First-principles data

[HSE06] KLa2FeO6 (space group R-3): computed band gap = 2.74 eV
[r2SCAN] Mg4ZnO5 (space group Immm): mean lattice thermal conductivity at 300 K = 21.05 W/(m K), mean lattice thermal conductivity at 300 K with a single isotope of each element = 21.91 W/(m K)
[PBEsol] D019 Fe3Sn, -1% uniaxial strain along [1-100]: lowest optical phonon at the zone centre (negative if imaginary) = 109.6 cm⁻¹
[r2SCAN] B19 TiAu (space group Pmma), -1% biaxial strain in the (100) plane: density of states within about 0.2 eV of the Fermi level = 0.731 states/eV per atom, mean Fermi velocity = 3.678 10⁵ m/s, spin polarisation near the Fermi level = 16.40 %, largest spin moment on one atom = 0.979 μB, energy relative to the unstrained cell = 2.996 meV/atom, mean in-plane stress, positive in tension = -2.958 GPa [experiment: unstrained TiAu (orthorhombic Pmma): ordered moment 0.15 μB (for Ti, neutron diffraction)]